[r²SCAN] GaS, sheet, +3% biaxial strain in its plane: lowest q = 0 optical phonon frequency ν_opt (minus sign if imaginary) = 72.70 1/cm
[PBEsol] orthorhombic V3NbO8 (space group Cmmm): lattice constant a = 6.492 Å, lattice constant b = 6.525 Å, c-axis lattice parameter = 5.769 Å, crystallographic density D_x = 5.079 g/cm3, average nearest-neighbor distance = 1.932 Å, minimum first-shell coordination distance d_min of V = 1.899 Å
[LDA] tetragonal SnLi4H4 (space group I4/m): near-Fermi-level density of states (DOS, window half-width ≈ 0.2 eV) = 0.157 states/eV per atom
[PBE+D3] orthorhombic In2ZnSe4 (space group Fmm2) (remark: doubtful: it includes the strain energy of another functional's geometry): E − E(I-4 ordering) = 3.708 meV per atom
[r²SCAN] hexagonal SiC (space group P6_3/mmc): volume per atom = 8.3 A^3/atom; vs measured: SiC (R3m): volume 10.35 Å³/atom (diffraction)
[r²SCAN] D023 Al3Hf, +2.25% (100) biaxial strain: volume per atom = 17.4 A^3/atom
[Tersoff (force field)] cubic GeSi7 (space group P-43m), -1.5% (001) biaxial strain: lowest q = 0 optical phonon frequency ν_opt (minus sign if imaginary) = 198.4 1/cm
[rSCAN] InAlNSb (space group R3m): formation energy per atom = -0.11 eV atom⁻¹
[PBE] cubic TaPb2BiO6 (space group Fm-3m) (remark: without LO-TO splitting): top zone-centre optical mode = 802 1/cm
[LDA] CsAu3O2 (space group P-3m1): calculated band gap = 1.84 eV
[PBEsol] NaGaSe2 (space group I-42d): volume per atom = 26.1 A^3/atom
[PBEsol] orthorhombic Ti2SnBaO6 (space group Amm2): volume per atom = 12.7 A^3/atom
[PBEsol] wurtzite AlAs, +3% biaxial strain parallel to (0001), zero out-of-plane strain: average nearest-neighbor distance = 2.495 Å, minimum first-shell coordination distance d_min of Al = 2.495 Å, longest Al–neighbour distance in the first coordination sphere = 2.514 Å
[PBEsol] Mg2GeO2Se2 (space group Cm), -4.5% uniaxial strain along [010], other dimensions held: E(ε) − E(0) = 12.13 meV per atom, uniaxial tensile stress (negative in compression) = -4.020 GPa
[PBEsol] monoclinic NiCoGeSi (space group P2_1), +3% uniaxial deformation along [010]: longest Ge–neighbour distance in the first coordination sphere = 2.843 Å, average strain perpendicular to the loading direction = -0.979 %
[r²SCAN] orthorhombic Pt4GeSi3 (space group Pmc2_1), -2% uniaxial deformation along [010] (remark: doubtful: the average over energy may be far from the value at the Fermi level itself, and can even change the other way): near-Fermi-level density of states (DOS, window half-width ≈ 0.4 eV) = 0.232 states/eV per atom
[MACE-MPA-0 (machine-learned potential)] NaAg2 (space group Fd-3m), at 2.5 GPa: K_0 = 52 GPa
[PBE+D3(BJ)] antifluorite Rb2S (space group Fm-3m), at 1 GPa: lowest q = 0 optical phonon frequency ν_opt (minus sign if imaginary) = 90.29 1/cm, average high-frequency dielectric constant = 3.234, n_∞ (orientational average) = 1.798, extraordinary minus ordinary refractive index = 0.000
[PBE] cubic ZnNiTa6 (space group Pm-3): near-Fermi-level density of states (DOS, window half-width ≈ 0.2 eV) = 1.407 states/eV per atom
[LAK] rock-salt ScN (space group Fm-3m): calculated band gap = 0.59 eV; vs measured: band gap 0.9 eV
[PBEsol] orthorhombic Sb2WO6 (space group Aea2), +1.5% (010) biaxial strain: calculated band gap = 1.24 eV; vs measured: Sb2WO6 (P-1): band gap 2.42 eV (nanostructure, UV-vis absorption edge of a suspension)
[PBEsol0] Li2TaNbO6 (space group R-3): calculated E_g (direct) = 5.133 eV
[PBEsol] FeSe, 2D sheet, biaxial in-plane strain ε = +2% (remark: doubtful): lowest q = 0 optical phonon frequency ν_opt (minus sign if imaginary) = 149.4 1/cm
[PET-OMAD-S (machine-learned potential)] orthorhombic SnGe2 (space group Pnnm) (remark: doubtful: it relaxed to a cell whose proportions differ from the given one's by over 8%): volume per atom = 23.1 A^3/atom